DFT results

When the (11-20) surface plane of MgHgSeTe in R3m, no. 160 (11.1-Å-thick slab) is calculated with DFT-r2SCAN, the IP is 5.6 eV. We ran DFT-PBEsol on the (11-20) surface plane of AuSbTe2 in R3m, no. 160 (6.2-Å-thick slab) and found that its work function Φ is 4.7 eV. We ran PW91 on the (0001) surface plane of D019 Fe3Ga (4.1-Å-thick slab) (remark: doubtful: it includes the strain energy of another functional's geometry) and found that its surface energy γ is 1.9 J/m2. We ran DFT-PBE on Ta3Ga2 in P4/mbm, no. 127 (remark: doubtful: it includes the strain energy of another functional's geometry) and found that its heat of formation is -0.3 eV/atom. When the Ge_Ga defect in InGaAsSb in R3m, no. 160 (site fraction 1/7) is calculated with PET-MAD-S 1.6 (machine-learned potential), the substitution energy E_sub is 1.1 eV. Measurements on RbNa2BO3 (Pmmn) find a volume of 13.81 Å³/atom (diffraction). When RbNa2BO3 in Pmmn is calculated with DFT-PBE, the average volume per atom is 14 Å3/atom. Measurements on ZnSe (cubic, F-43m) find an electron affinity of 4.09 eV. When the (10-10) surface of wurtzite ZnSe in P63mc (3.5 Å film) is calculated with DFT-PBEsol, the electron affinity χ is 3.6 eV. When the (001) surface of β-FeB in Pnma (6.0 Å film) is calculated with DFT-PBE, the electronic density of states near the Fermi level (within about 0.2 eV) is 0.632 states/eV per atom, the spin polarization near the Fermi level is -38.03 % and the maximum local spin moment is 2.049 Bohr magnetons. As measured, Fe (Im-3m) has a volume of 11.64 Å³/atom (10 K, diffraction). We ran PET-OMat-S (machine-learned potential) on bcc Fe and found that its average volume per atom is 11 Å3/atom. We ran DFT-PBEsol on the Pd_Ni defect (site 4 of 4) in PtNi7 in C2/m, no. 12 (14.3% Pd-doped) and found that its electronic density of states near the Fermi level (within about 0.4 eV) is 1.479 states/eV per atom, its spin polarization near the Fermi level is -58.62 %, its net spin magnetization integrated over the cell is 4.722 Bohr magnetons and its maximum local spin moment is 0.784 Bohr magnetons. We ran DFT-PBE on SrSi in Cmcm, no. 63 and found that its electronic density of states near the Fermi level (within about 0.2 eV) is 0.369 states/eV per atom. We ran DFT (LDA) on the (010) surface plane of InGa2P3 in Imm2, no. 44 (11.8-Å-thick slab) (remark: doubtful: it includes the strain energy of another functional's geometry) and found that its surface energy γ is 1.0 J/m2. When WS2 (R3m) is measured, the optical gap is 2.07 eV (3R). We ran r²SCAN+rVV10 on 3R-WS2 and found that its calculated energy band gap is 1.0 eV. We ran HSEsol on a sheet of NiSnBr6 in R3 (1 layer) and found that its calculated energy band gap is 2.8 eV. When LuPtIn in P-62m, no. 189 is calculated with DFT-PBE, the electronic density of states near the Fermi level (within about 0.4 eV) is 0.569 states/eV per atom. When Sr substituting for Rb in RbO3Cl in R3m (14.3% Sr) is calculated with DFT-PBE, the net spin magnetization integrated over the cell is 0.997 Bohr magnetons and the maximum local spin moment is 0.085 Bohr magnetons. We ran DFT-HSE06 on In3Ga2P3As2 in Cm, no. 8 and found that its calculated max. energy gap near EF is 0.969 eV and its calculated energy separation between the highest filled and lowest empty states is 0.969 eV. When Mg2CdHg2S2Te3 in Cm, no. 8 is calculated with DFT (LDA), the shortest interatomic distance is 2.443 Å. We ran DFT (LDA) on the neutral V_Zn defect in Cu2ZnPbS4 in I-4, no. 82 (32-atom cell, chemical potentials of the pure elements) (remark: doubtful: it includes the strain energy of another functional's geometry) and found that its formation enthalpy is 2.6 eV. When MgZnSnO4 in Imma is calculated with PBEsol+U, the calculated energy band gap is 1.3 eV. We ran HSE06@PBE on LaB2O4Br in P-1 and found that its calculated energy band gap is 6.0 eV. We ran MACE-MPA-0 (machine-learned potential) on the (110) surface plane of δ′-Ti2N (5.8-Å-thick slab) and found that its surface energy γ is 2.5 J/m2. Experiment gives bulk Te (P3121) a band gap of 0.34 eV (300 K). We ran DFT (LDA) on the (0001) surface plane of Te in P3_121, no. 152 (8.0-Å-thick slab) (remark: doubtful) and found that its calculated energy band gap is 0.0 eV. We ran DFT-PBEsol on the neutral Al_As defect in Al3PAs2 in I-4m2, no. 119 (30-atom cell, chemical potentials of the pure elements) (remark: doubtful: it includes the strain energy of another functional's geometry) and found that its formation enthalpy is 3.9 eV. When the C_N defect (site 4 of 4) in WMoN2 in P3m1, no. 156 (site fraction 1/16) is calculated with DFT (LDA), the a is 2.821 Å, the cell length c is 11.33 Å, the average bond length at the dopant site (6 nearest neighbors) is 2.137 Å and the relative change in volume per atom is 0.224 %. When the (001) surface plane of CoNiB2 in P2_1/m, no. 11 (16.0-Å-thick slab) is calculated with SevenNet-l3i5 (machine-learned potential), the surface energy γ is 2.0 J/m2. When In2GaAlN4 in Pm, no. 6 is calculated with GFN1-xTB (tight binding), the Γ-point frequency of the computational cell's topmost phonon branch is 495.8 1/cm and the mixing energy relative to Ga3AlN4 and In3AlN4 in the Pm structure is -60.08 meV/atom. When the (11-20) surface plane of NbTaC in P3m1, no. 156 (7.8-Å-thick slab) is calculated with DFT-r2SCAN, the work function Φ is 3.5 eV. In experiments on GaTe (C2/m), the band gap is 1.67 eV (nanostructure, 4 layers, room-temperature photoluminescence peak). When a free-standing 2D crystal of alpha-GaTe (1L) is calculated with PBE+D3(BJ), the calculated energy band gap is 1.4 eV. We ran DFT-PBEsol on the (100) surface plane of Li2Sn5 in P4/mbm, no. 127 (5.1-Å-thick slab) and found that its work function Φ is 3.8 eV. In experiments on bulk ZrO2 (phase not stated), the band gap is 5.8 eV (indirect). When the (100) surface plane of polar orthorhombic ZrO2 (10.5-Å-thick slab) is calculated with DFT-r2SCAN, the calculated energy band gap is 4.0 eV. We ran optB88-vdW on a (110) thin film of TaC (around 8 angstroms thick, outermost tantalum swapped out for niobium) and found that its work function Φ is 4.3 eV.